DFT results

crystal	space group	case	theory	remark	top zone-centre optical mode [cm⁻¹]	expt.
Y4AgHg2In	R-3m	-	PET-OMat-S (machine-learned potential)	without LO-TO splitting	137	-
ZnSiN2	P3m1	-	PBEsol	without LO-TO splitting	1000	-
GeV2Te4	I-4m2	-	PET-OMat-S (machine-learned potential)	without LO-TO splitting	210	-
ordered Ga0.2Al0.8N	R3m	-	PET-OMat-S (machine-learned potential)	without LO-TO splitting	820	-
MoSnS4	Cmmm	-	MACE-MPA-0 (machine-learned potential)	without LO-TO splitting	331	-
BiRuFe2O6	R3	-	SevenNet-0 (machine-learned potential)	without LO-TO splitting	522	-
HfSeO	-	free-standing 2D crystal, biaxially strained in plane by +0.5%	r2SCAN	without LO-TO splitting	460	-
wurtzite InP	P63mc	-	PET-OMat-S (machine-learned potential)	without LO-TO splitting	313	InP (zincblende, F-43m): highest zone-centre phonon = 308.2 cm⁻¹ (4.2 K, quoted from earlier work)
SrScC4	C2/m	-	PBEsol	without LO-TO splitting	1722	-
Fe2CoNi	P4/mmm	-	PBEsol	without LO-TO splitting	261	-
CuNi3	Pm-3m	at p = 8 GPa	EAM (force field)	without LO-TO splitting	335	-
MoRu2Al	Fm-3m	-	PET-OMat-S (machine-learned potential)	without LO-TO splitting	300	-
RbLiTa2O6	R32	-	PBE	without LO-TO splitting	888	-
ordered Zn0.8Hg0.2S	I-4m2	-	Stillinger-Weber (force field)	without LO-TO splitting	462	-
HfWV2Si4	Pm	-	PET-OMat-S (machine-learned potential)	without LO-TO splitting	456	-
CsCl-type NiAl	-	+2% [111] uniaxial strain	PBE	without LO-TO splitting	293	-
Nb2WMoSe8	Imm2	-	GFN1-xTB (tight binding)	without LO-TO splitting	292	-
PtNi6CuAl8	Pmmm	-	PET-OMat-S (machine-learned potential)	without LO-TO splitting	367	-
ilmenite-type ZnGeO3	R-3	-	rigid-ion Morse (force field)	without LO-TO splitting	866	-
rutile HfO2	P42/mnm	+1.6% biaxial strain in the (001) plane	PBEsol	without LO-TO splitting	769	unstrained HfO2 (P21/c): highest zone-centre phonon = 773 cm⁻¹ (Raman scattering)
InAl2N3	P3m1	-	PBE	without LO-TO splitting	763	-
BN	-	sheet, -1.2% uniaxial strain along a shortest lattice vector	PET-MAD-S 1.6 (machine-learned potential)	without LO-TO splitting	1264	-
LaGaSe3	Pm-3m	-	PET-OMAD-S (machine-learned potential)	without LO-TO splitting	230	-
Ag2SeBr6	Fm-3m	-	PBE	without LO-TO splitting	219	-